First-principles data

GGA-PBEsol predicts that orthorhombic lanthanum scandate (Pnma, orthorhombic) (+2% biaxial strain in the (001) plane) has a lattice parameter a of 5.889 Å, a b lattice parameter of 8.208 Å, a cell length c of 5.547 Å, a ρ of 5.745 g/cc, an average nearest-neighbor distance ⟨d_NN⟩ of 2.157 Å and a shortest Sc–neighbor distance in the first coordination shell of 2.094 Å. Experiment gives LaScO3 (Pnma) a = 5.791, b = 8.095, c = 5.68 Å (diffraction, on the paper's own axes). Experiment gives unstrained LaScO3 (perovskite, Pnma) a density of 5.786 g/cm³ (from unit-cell volume).
GGA-PBE predicts that Nb5CN4 (R-3m) has a ρ of 8.103 g/cc, an average nearest-neighbor distance ⟨d_NN⟩ of 2.201 Å, a lattice parameter a of 3.136 Å, a cell length c of 38.44 Å and a ⟨d_NN⟩ (Nb site, 6-fold coordination) of 2.219 Å.
LAK gives Sr2TiRuO6 (I4/m, tetragonal) (-0.8% biaxial strain in the (001) plane) a net spin moment of 0.20 μ_B/atom.
MACE-MPA-0 (machine-learned potential) gives Ga2AlNAs2 (Imm2, orthorhombic) a ΔE_f of -0.39 eV per atom.
GGA-PBE predicts that LuCr6Ge6 (P6/mmm) has a lattice parameter a of 5.086 Å and a cell length c of 8.293 Å. Experimentally, LuCr6Ge6 (P6/mmm) has a = 5.151, c = 8.265 Å (single crystal, 295 K, single-crystal X-ray diffraction).
r²SCAN predicts that a sheet of GeSe (+2% uniaxial strain in its plane, at right angles to a shortest lattice vector) has an ionization potential of 4.32 eV.
PET-OMat-S (machine-learned potential) gives HfTi2N3 (P-3m1, trigonal) (-1% uniaxial strain along [0001]) an energy relative to the unstrained structure of 1.026 meV per atom and a tension-positive uniaxial stress of -3.222 GPa.
GGA-PBEsol predicts that ordered Ga0.5Al0.5Sb (P-4m2, tetragonal) has an electron effective mass m* of 0.11 m0.
GGA-PBEsol predicts that lanthanum cobalt oxide (LaCoO3) (Imma, orthorhombic) (no spin) (remark: doubtful) has an electronic DOS in a window of about ±0.2 eV centered on the Fermi energy of 0.408 states/eV per atom.
optB88-vdW predicts that romarchite (stannous oxide) (+0.5% biaxial strain in the (001) plane) has a lowest optical phonon frequency at Γ (imaginary shown as negative) of 97.73 cm^-1.
GGA-PBE predicts that magnesium tin nitride (MgSnN2) (R-3m, rhombohedral) has a computed energy band gap of 1.73 eV. Experimentally, MgSnN2 (alloy, Fm-3m) has a band gap of 2.3 eV.
rev-vdW-DF2 predicts that PbCdS2 (Cm) (at 1 GPa) has a computed energy band gap of 0.00 eV.
GGA-PBE gives a freestanding sheet of gallium(II) telluride (GaTe) an average nearest-neighbor distance ⟨d_NN⟩ of 2.589 Å, a geometric thickness (center to center of the outermost atoms) of 5.025 Å, a lattice parameter a of 4.128 Å and a ⟨d_NN⟩ (Te site, 3-fold coordination) of 2.703 Å.
PBE+D3(BJ) gives BiF5 (I4/m) (remark: doubtful) a volume per atom of 16.1 Å³/atom. Measurements on it find a volume of 15.26 Å³/atom (diffraction).
GGA-PBE gives Ni3AgAl4 (Cmmm, orthorhombic) a ΔE_f of -0.47 eV per atom.
PET-OMat-S (machine-learned potential) predicts that Pb4CdSe5 (I4/mmm) has a ΔE_f of -0.53 eV per atom.
GGA-PBEsol predicts that wurtzite copper(I) hydride (remark: without LO-TO splitting) has a highest Γ-point phonon frequency of 1194 cm^-1.
GGA-PBEsol gives ordered Ge0.5Si0.5OS (C2, monoclinic) (+1.5% shear strain between [010] and [100]) an energy relative to the unstrained structure of 0.430 meV per atom and a τ of 0.495 GPa.
CHGNet 0.3.0 (machine-learned potential) gives InPNi2O6 (R3, rhombohedral) a B_0 of 177 GPa.
r²SCAN predicts that ordered AlP0.6As0.2Sb0.2 (Cm, monoclinic) (on the lattice of Ga5P3AsSb) has an average nearest-neighbor distance ⟨d_NN⟩ of 2.403 Å and a ⟨d_NN⟩ (Al site, 4-fold coordination) of 2.443 Å.
LDA gives CoNiCu2 (P4mm) (-1.2% biaxial strain in the (001) plane) a net spin moment of 0.45 μ_B/atom.
GW (G0W0@PBE) predicts that zinc-blende cuprous chloride has a computed min. direct gap of 1.270 eV. Experimentally, it has a band gap of 3.39 eV (2 K).
r²SCAN gives Rb3CuMnO4 (Cmcm, orthorhombic) a highest spin moment of any atom of 3.610 μ_B.
LDA predicts that Ti3Ta2Pt4Cu (P4mm, tetragonal) has an electronic DOS in a window of about ±0.2 eV centered on the Fermi energy of 0.943 states/eV per atom.